Computed values

| crystal | space group | case | method | remark | top zone-centre optical mode [cm⁻¹] | observed |
|---|---|---|---|---|---|---|
| Cd3GeO | Pm-3m | - | MACE-MPA-0 (machine-learned potential) | without LO-TO splitting | 301 | - |
| Fe3Pt2Co3 | P-4m2 | - | SevenNet-l3i5 (machine-learned potential) | without LO-TO splitting | 229 | - |
| Ca2PtAu | Amm2 | +2.4% uniaxial strain along [100] | HSE06 hybrid DFT | without LO-TO splitting | 207 | - |
| half-Heusler YNiBi | - | -2% biaxial strain in the (001) plane | r2SCAN meta-GGA | without LO-TO splitting | 194 | - |
| UBi2O6 | P-3m1 | - | LDA+U | without LO-TO splitting | 646 | - |
| V3Co4Ge2Si2 | Immm | - | MACE-MPA-0 (machine-learned potential) | without LO-TO splitting | 444 | - |
| In2GaAlSb4 | Amm2 | +1% biaxial strain in the (001) plane, other dimensions held | r2SCAN meta-GGA | without LO-TO splitting | 296 | - |
| L10 FeNi2Ga | - | - | DFT (PBEsol) | without LO-TO splitting | 277 | - |
| Ru2NiAl | Fm-3m | - | optPBE-vdW | without LO-TO splitting | 327 | - |
| YScMg6 | P4/mmm | - | PET-MAD-S 1.6 (machine-learned potential) | without LO-TO splitting | 239 | - |
| Sr3CdSb2O9 | P-3m1 | - | PET-OMat-S (machine-learned potential) | without LO-TO splitting | 775 | - |
| LaLuMn2Al6 | Fm-3m | - | MACE-MPA-0 (machine-learned potential) | without LO-TO splitting | 449 | - |
| BeCu2HfTe4 | I-4 | - | PET-MAD-S 1.6 (machine-learned potential) | without LO-TO splitting | 387 | - |
| Mg4MnPd5 | P4/mmm | - | DFT (PBEsol) | not the ground state; without LO-TO splitting | 303 | - |
| ZrSiS | P4/nmm | -3% biaxial strain in the (110) plane, other dimensions held | PET-OMat-S+D3(BJ) (machine-learned potential) | without LO-TO splitting | 430 | unstrained ZrSiS (tetragonal PbFCl-type, P4/nmm): highest zone-centre phonon = 347 cm⁻¹ (single crystal, 300 K, Raman spectroscopy) |
| ErSnO | P4/nmm | - | MACE-MPA-0 (machine-learned potential) | without LO-TO splitting | 454 | - |
| ZnSiPAs | Cc | - | DFT (PBEsol) | without LO-TO splitting | 473 | - |
| Sr2Sc2O5 | C2/m | - | MACE-MPA-0 (machine-learned potential) | without LO-TO splitting | 573 | - |
| AgGe2As3 | Cc | - | PET-OMat-S (machine-learned potential) | without LO-TO splitting | 254 | - |
| BaMgAg2P2O8 | P-3 | - | DFT (PBEsol) | without LO-TO splitting | 1060 | - |
| LaRhZn | P-62m | - | SevenNet-0 (machine-learned potential) | without LO-TO splitting | 161 | - |
| Hg2Zn2S3Se | R3m | - | Stillinger-Weber (force field) | without LO-TO splitting | 428 | - |
| Ni3In2 | P-3m1 | - | MACE-MPA-0 (machine-learned potential) | without LO-TO splitting | 198 | - |
| beta-InSe | - | -2% biaxial strain in the (0001) plane | r2SCAN+D3(BJ) | without LO-TO splitting | 237 | unstrained InSe (P63/mmc): highest zone-centre phonon = 226.7 cm⁻¹ (single crystal, Raman) |
| Mn2Rh3Ge | P-3m1 | - | rVV10 | without LO-TO splitting | 245 | - |
| CsNa2P | Fm-3m | - | MACE-MPA-0 (machine-learned potential) | without LO-TO splitting | 131 | - |
| IrPtNiGa | P4/nmm | - | DFT (PBEsol) | without LO-TO splitting | 248 | - |
| IrRh6Zn | P4/mmm | - | PET-OMAD-S (machine-learned potential) | without LO-TO splitting | 234 | - |
| rhombohedral KNbO3 | R3m | +1% biaxial strain in the (10-10) plane | DFT (PBEsol) | without LO-TO splitting | 583 | unstrained KNbO3 (R3m): highest zone-centre phonon = 600 cm⁻¹ (A1(TO) frequency) |
| Zn2Pb5S5Se2 | Cm | - | SevenNet-l3i5 (machine-learned potential) | without LO-TO splitting | 266 | - |
| Cu3LaAs2 | P-3m1 | - | DFT (PBEsol) | without LO-TO splitting | 205 | - |
| TiFe2Cd | P4/mmm | - | SevenNet-0 (machine-learned potential) | doubtful: it relaxed to a cell whose proportions differ from the given one's by over 8%; without LO-TO splitting | 230 | - |